DFT results

Ca$_3$ZnO$_4$ (Pm$\bar{3}$m)
functional: rigid-ion Morse (force field)
remark: without LO-TO splitting
highest optical phonon frequency at Γ: 576 cm-1

4H-carborundum, biaxial ε$_∥$ = +2%, (11$\bar{2}$0) plane
functional: GFN1-xTB (tight binding)
volume: 11.6 A^3/atom
lab value: unstrained SiC (R3m): volume = 10.33 Å³/atom (diffraction)

willemite-II trisilicon tetranitride (I$\bar{4}$3d), biaxial ε$_∥$ = +2%, (001) plane
functional: PBE
volume: 9.9 A^3/atom
lab value: unstrained Si3N4 (P63/m): volume = 10.40 Å³/atom (295 K, diffraction)

Na$_3$PS$_2$Se$_2$ (Fmm2)
functional: LDA
volume: 21.2 A^3/atom

ordered WSe$_{1.5}$Te$_{0.5}$ (Imm2), biaxial ε$_∥$ = -2.4%, (010) plane
functional: PBE+D3(BJ)
hole effective mass m$_h$* harmonically averaged over directions: 1.049 mₑ
E(ε) − E(0): 16.99 meV per atom
average in-plane normal stress (+ tensile, − compressive): -5.559 GPa

P$_2$TaNbO$_8$ (Pm)
functional: optB88-vdW
remark: doubtful: it includes the strain energy of another functional's geometry
E$_f$: -2.24 eV per atom

BaCr$_7$O$_{12}$ (Im$\bar{3}$)
functional: PBE+U
largest on-site spin moment: 3.050 Bohr magnetons

tetragonal NbRu
functional: SevenNet-0 (machine-learned potential)
volume: 16.2 A^3/atom
lab value: volume = 15.21 Å³/atom (diffraction)